Calculated properties

## cubic MgZrCuZn (F-43m)
PBEsol results
volume: 16.3 Å³ per atom

## orthorhombic Ru2IrAg (Pmmm)
PBEsol results
volume: 14.3 Å³ per atom

## cubic Pt3Al (Pm-3m), -1.6% isotropic strain within the (110) plane
r2SCAN+SOC results
volume: 14.4 Å³ per atom

## monoclinic GaCl2I (C2/m)
PET-OMat-S+D3(BJ) (machine-learned potential) results
volume: 34.2 Å³ per atom

## monoclinic In6P4SbAs (Cm), -1.5% isotropic strain within the (010) plane
SevenNet-0 (machine-learned potential) results
volume: 28.0 Å³ per atom

## tetragonal InAl2N3 (I-4m2)
PBEsol results
volume: 12.0 Å³ per atom

## rock-salt HfN (Fm-3m)
PBEsol results
volume: 11.4 Å³ per atom
lab value: volume 11.53 Å³/atom (diffraction)

## tetragonal ordered In0.5Al0.5N (P-4m2)
PBEsol+D3 results
volume: 12.8 Å³ per atom

## 3R-AgInO2, uniaxial strain ε = -1% along [11-20]
WC results
volume: 14.9 Å³ per atom
lab value: unstrained AgInO2 (R-3m): volume 14.63 Å³/atom (diffraction)

## tetragonal AgCd2InS4 (I-42m), -3% isotropic strain within the (001) plane
PET-OMat-S (machine-learned potential) results
volume: 25.2 Å³ per atom

## Cu3Au-type Pt3Sn
sX-LDA results
volume: 15.8 Å³ per atom
lab value: volume 16.00 Å³/atom (diffraction)

## tetragonal LaAgAu2 (I4/mmm)
mBEEF results
volume: 22.4 Å³ per atom